Simulation summary

1. Al1 In1 Te2 in R3m, #160: r2SCAN+rVV10 volume 33.2 Å³ per atom
2. TiWO5 in I-4: r2SCAN+U volume 12.7 Å³ per atom
3. As2 Ca3 F4 Hf1 in P-3m1, #164: DFT (r2SCAN) volume 17.2 Å³ per atom
4. As1 Na1 Sn1 Zn1 in P2_12_12_1, #19: DFT (r2SCAN) volume 23.4 Å³ per atom
5. Al1 Zr3 in Pm-3n, #223: DFT-PBEsol volume 20.6 Å³ per atom; vs experiment: Al1 Zr3 (Pm-3m): volume 21.18 Å³/atom (diffraction)
6. Os2TaAl in Fm-3m: DFT (r2SCAN) volume 14.8 Å³ per atom
7. Na1 Sn1 Te3 Y1 in Imm2, #44: r2SCAN+rVV10 volume 31.5 Å³ per atom
8. NdCuO3 in R-3c: r2SCAN+U volume 11.2 Å³ per atom